Mn4Sn2O9F2 (space group C2/m) / PBE+U / E_form: -1.81 eV atom⁻¹
spinel CdIn2O4 (space group Fd-3m) / PBE / lattice parameter a: 9.332 angstrom / crystal density: 6.638 g/cm^3 / mean nearest-neighbour (NN) spacing: 2.219 angstrom / smallest first-neighbour distance of cadmium: 2.234 angstrom / maximum distance from Cd to its first-shell neighbors: 2.234 angstrom [experimental value: a = 9.165 Å (spinel), density = 6.92 g/cm³ (spinel, powder)]
CuCo6Ni5 (space group P3m1) / PET-OMat-S (machine-learned potential) / C44: 68.98 GPa
Ga3AlAs4 (space group Pm), (001) plane strained biaxially by -1% / GFN1-xTB (tight binding) / strain-induced change in total energy: 1.944 meV atom⁻¹ / average in-plane normal stress (+ tensile, − compressive): -1.368 GPa
MnSbSe2I (space group C2/m) / PBE / V/N: 28.0 A^3/atom [experimental value: volume = 27.15 Å³/atom (153 K, diffraction)]
Ta5NbSb2 (space group P-4m2), (001) plane strained biaxially by +2% / r2SCAN / average DOS within approximately ±0.2 eV of the Fermi level: 0.371 states/eV per atom / strain-induced change in total energy: 18.52 meV atom⁻¹ / average in-plane normal stress (+ tensile, − compressive): 7.851 GPa
BiGaSe2Te, two-dimensional structure / PBEsol / electron work function: 5.51 eV
CrFeV2O8 (space group C2/m) / PBE+U / E_form: -2.20 eV atom⁻¹